First-principles data

Crystal  Symmetry  Case  Functional  Remark  Result  observed
PbSnTe₂  #160  -  HSE  -  lattice constant a 4.447 Å; lattice constant c 24.52 Å; density 6.894 g/cm³; mean distance to the nearest neighbour 3.061 Å  -
orthorhombic Cu₃Ge  -  -1.5% (001) biaxial strain  r2SCAN+SOC  -  volume 12 Å³/atom  -
Nb₃B₄  #71  -  DFT-LDA  -  volume 10 Å³/atom  volume = 10.97 Å³/atom (diffraction)
YBi3O2S4  Cm  -  GGA-PBEsol  -  static dielectric constant 99  -
ZrVAl₂  #139  in the TiVAl₂ lattice  r²SCAN  -  resistivity times mean free path, ρλ (in the basal plane) 11.46 10⁻¹⁶ Ω m²; resistivity times mean free path, ρλ (along c) 11.88 10⁻¹⁶ Ω m²  -
Cu₂In₂TeS₃  #5  -  BEEF-vdW  -  volume 25 Å³/atom  -
CO₂  #33  -  GGA-PBEsol  -  formation energy -1.0 eV/atom  -
TiSi4C5  I-4  -  HSE  -  calculated smallest direct gap 2.777 eV  -
Ta₃Nb₂Au  #123  -  AM05  -  formation energy 0.0 eV/atom  -
Rh₃Al₅  #99  -  GGA-PBEsol  -  formation energy -0.5 eV/atom  -
TlGaAl₃As₅  #44  -  SevenNet-0 (machine-learned potential)  -  formation energy -0.3 eV/atom  -
Mg₂Au₄Se₃S₅  #1  -  PBEsol0  -  volume 20 Å³/atom  -
YCo₂Ni₂Sn  #65  -  HSE  -  density of states within about 0.4 eV of the Fermi level 0.428 states/eV per atom; spin polarisation near the Fermi level -13.52 %; highest zone-centre vibration of the computed cell 288.8 cm⁻¹; largest spin moment on one atom 2.020 μB; energy of mixing from YNi4Sn and YCo4Sn in the Cmmm structure -0.846 meV/atom  -
Nb₁₁Os  #71  pressurized to 3 GPa  r²SCAN  -  longest distance from Os to its first shell of neighbours 2.803 Å; change in volume -1.527 %  -
ZrMoZn₆  #123  -  GGA-PBEsol  -  volume 15 Å³/atom  -
Sn₂Ge₂S₃Te  #6  -  rVV10  -  hole mass (harmonic mean over directions) 0.957 m_e; shear modulus (Hill average) 16.23 GPa; Young's modulus (Hill average) 40.82 GPa; highest zone-centre vibration of the computed cell 282.9 cm⁻¹; Poisson's ratio (Hill average) 0.257  -
tetragonal HfO₂  -  pressurized to 2.5 GPa  HSE  -  calculated band gap 6.4 eV  HfO2 (phase not stated) at ambient pressure: band gap = 5.8 eV (approximate value)
Zn₂Si  #225  -  r²SCAN  doubtful  density of states within about 0.4 eV of the Fermi level 0.226 states/eV per atom  -
In₃Al₃PAs₅  #156  -  MS-PBEl  -  calculated smallest direct gap 0.919 eV  -
Ta₂C  #227  -  r²SCAN  -  density 14.93 g/cm³; mean distance to the nearest neighbour 2.179 Å; lattice constant a 8.730 Å; mean distance from the Ta site to its 3 nearest neighbours 2.179 Å  Ta2C (hexagonal): density = 15.1 g/cm³ (298 K)
2H-ScCuO₂  #194  +2% uniaxial deformation along [0001]  r²SCAN  -  lowest optical phonon at the zone centre (negative if imaginary) 60.79 cm⁻¹; mean electronic relative permittivity 5.498; long-wavelength refractive index (mean over directions) 2.345; birefringence (extraordinary less ordinary index) -0.175  -
Na₂InGaS₄  #82  -  GGA-PBEsol  -  elastic constant C13 30.19 GPa; elastic constant C33 26.84 GPa; elastic constant C44 18.53 GPa; Poisson's ratio (Hill average) 0.351; longitudinal speed of sound in a polycrystal 3.873 km/s; transverse speed of sound in a polycrystal 1.854 km/s  -
AuCd₂AlS₄  #121  -  PET-OMat-S+D3(BJ) (machine-learned potential)  -  formation energy -0.7 eV/atom  -
CdCo₂O₃  #156  -  GGA-PBEsol  not the ground state  transverse speed of sound in a polycrystal 1.528 km/s; elastic Debye temperature 224.0 K  -
MgYZn₂In  #119  -  WC  -  density of states within about 0.2 eV of the Fermi level 0.484 states/eV per atom  -
Li3Cl2At  Imm2  +2.4% biaxial strain in the (001) plane  PET-MAD-S 1.6 (machine-learned potential)  -  volume 25 Å³/atom  -
BaInAl₃  #22  -  rev-vdW-DF2  doubtful  density of states within about 0.4 eV of the Fermi level 0.287 states/eV per atom  -
rhombohedral BaTiO₃  #160  -  GW (G0W0 from HSE06)  -  calculated band gap 4.2 eV  BaTiO3 (P4mm): band gap = 3.1 eV (undoped, approximate)
RbScO₂  #129  -  DFT-LDA  -  calculated band gap 3.6 eV  -
MnGa  P213  at 15 GPa  HSE  -  magnetic moment 1.6 μB/atom  -
LaY₄Cu  #123  -  optB86b-vdW  -  density of states within about 0.2 eV of the Fermi level 1.563 states/eV per atom  -
ZrSe₂  #61  -  r²SCAN  -  density 5.942 g/cm³; mean distance to the nearest neighbour 2.661 Å; lattice constant a 6.491 Å; lattice constant b 12.70 Å; lattice constant c 6.761 Å; mean distance from the Zr site to its 7 nearest neighbours 2.764 Å  ZrSe2 (hexagonal, P-3m1): density = 5.48 g/cm³